DFT results

crystal  space group  case  theory  volume [Å³ per atom]  lab value
monoclinic HgCu₂GeS₂Se₂  C2  -  DFT (PBEsol)  21.0  -
Co4Si  I4/m  -  hybrid DFT (HSE06)  11.4  -
orthorhombic BiSnCaBa  Pmmm  -  DFT (PBEsol)  32.3  -
tetragonal BiZrLa  P4/nmm  -  N12  28.7  -
kappa-AlCo₃C  -  -  HSEsol  9.6  -
hexagonal PbTe (lead(II) telluride)  P6₃/mmc  +1.6% [112̄0] uniaxial strain  DFT (PBEsol)  34.1  unstrained PbTe (Fm-3m): volume 33.60 Å³/atom (diffraction)
monoclinic MoLuO₄I  C2/m  -  DFT (PBEsol)  18.5  -
hexagonal Ga₂InAs₃  P6₃mc  -  GFN1-xTB (tight binding)  24.5  -
In5Ga2Sb3As4  R3m  -  r2SCAN+D3(BJ)  29.2  -
monoclinic Y₂MgF₈  C2/m  -  PET-OMat-S (machine-learned potential)  13.4  -
Ca2V2O7  P-1  -  PET-OMat-S (machine-learned potential)  13.8  -
tetragonal AlZn₃Ni₄  I4/mmm  -  DFT (PBEsol)  11.5  -
orthorhombic PtRhMoTa  Pmmm  -  DFT (LDA)  14.8  -
orthorhombic VZr₂B₄  Immm  -  PET-OMAD-S (machine-learned potential)  10.8  -
rhombohedral Al₄Ag  R3̄m  -1% [112̄0] uniaxial strain  HSEsol  16.1  -
orthorhombic AlCuPt  Imm2  -  DFT (PBEsol)  13.4  -